Benchmark for C18H28Br2 (P-1)

### Volume
| source | value | notes |
|---|---|---|
| r²SCAN+rVV10 | 8.73 Å³/atom | calculated |
| lab | 9.23 Å³/atom | 173 K, diffraction |